{"formula": "Zr₂Co₂Ag", "sg": "#71", "xc": "r²SCAN", "enthalpy of formation [eV/atom]": -0.13}
{"formula": "BaF₂ (barium fluoride)", "sg": "#189", "xc": "LAK", "remark": "doubtful: it includes the strain energy of another functional's geometry", "enthalpy of formation [eV/atom]": -4.27, "expt.": "BaF2 (Fm-3m): formation enthalpy -1200 kJ/mol (298 K)"}
{"formula": "ZrSe5", "sg": "Cmcm", "xc": "optPBE-vdW", "enthalpy of formation [eV/atom]": -0.71}
{"formula": "Cu3SbS4", "sg": "P-43m", "xc": "SCAN", "remark": "doubtful: it includes the strain energy of another functional's geometry", "enthalpy of formation [eV/atom]": -0.30, "expt.": "Cu3SbS4 (I-42m): formation enthalpy -248 kJ/mol (powder, 298 K, EMF)"}
{"formula": "ReAlSn", "sg": "I4mm", "xc": "GGA-PBEsol", "enthalpy of formation [eV/atom]": -0.05}
{"formula": "BaZn₂Sb", "sg": "#99", "xc": "SCAN+rVV10", "enthalpy of formation [eV/atom]": -0.24}
{"formula": "ThCdNAs", "sg": "#166", "xc": "DFT-LDA", "remark": "doubtful: it includes the strain energy of another functional's geometry", "enthalpy of formation [eV/atom]": -1.17}
{"formula": "CaAg₂Se₄", "sg": "#88", "xc": "DFT-LDA", "remark": "doubtful: it includes the strain energy of another functional's geometry", "enthalpy of formation [eV/atom]": -0.48}
{"formula": "ScAuO", "sg": "#129", "xc": "r²SCAN", "enthalpy of formation [eV/atom]": -2.33}
{"formula": "SrMgZn₂Ga", "sg": "#44", "xc": "PET-OMAD-S (machine-learned potential)", "enthalpy of formation [eV/atom]": -0.26}
{"formula": "CaMg₅Sb₄", "sg": "#164", "xc": "GGA-PBEsol", "enthalpy of formation [eV/atom]": -0.54}
{"formula": "KSnFI2", "sg": "P21/m", "xc": "r2SCAN+rVV10", "enthalpy of formation [eV/atom]": -1.76}